Computed values

Calculations on the (11-20) surface of AgAl3 (P-6m2) (4.3 Å film) with DFT (LDA) (remark: doubtful) yield a density of states within about 0.2 eV of the Fermi level of 0.372 states/eV per atom.

With r²SCAN+D3(BJ)-ATM, we obtain for a (0 0 1) slab of rock-salt ScN (No. 225) (20.3 Å thin film) a surface energy of 1.6 J/m².

Calculations on a (1 1 1) slab of GdTl<sub>3</sub> (No. 221) (5.5 Å thin film) with DFT (PBEsol) (remark: doubtful) yield a density of states within about 0.2 eV of the Fermi level of 0.784 states/eV per atom and a spin polarisation near the Fermi level of 46.19 %.

Calculations on MgAg2 (Immm) with PET-OMAD-S (machine-learned potential) yield a volume of 17 Å³ per atom.

Calculations on NbVN<sub>2</sub> (No. 187) with DFT (LDA) (remark: doubtful: it includes the strain energy of another functional's geometry) yield a formation energy of -1.5 eV per atom.

Experiment gives Al (Fm-3m) a volume of 16.41 Å³/atom (diffraction). With optB88-vdW, we obtain for Al (Fm-3m) a volume of 17 Å³ per atom.

With DFT (r2SCAN), we obtain for Sn3Ge (Cc) a density of states within about 0.4 eV of the Fermi level of 0.226 states/eV per atom and an energy of mixing from Sn and Ge in the Ia-3 structure of 14.55 meV/atom.

With DFT (LDA), we obtain for a sheet of SnBiSbTe<sub>4</sub> (No. 160) (layer count 2) an ionization energy of 5.1 eV.

Calculations on a Se-on-N substitution in a sheet of BN (1 in every 16 substituted) with hybrid DFT (HSE06) yield a calculated widest gap near the Fermi level of 3.251 eV, a calculated gap between filled and empty levels of 1.287 eV, a net spin moment of the cell of 1 μB and a largest spin moment on one atom of 0.090 μB.

With DFT (PBEsol), we obtain for a sheet of TaMoTeSe<sub>3</sub> (remark: doubtful) a work function of 5.4 eV.

With DFT (r2SCAN), we obtain for Nb6BiSb (Pm-3) a density of states within about 0.4 eV of the Fermi level of 0.514 states/eV per atom.

Calculations on Pd3PtGe4 (Pm) with SevenNet-l3i5 (machine-learned potential) yield a bulk modulus of 115 GPa.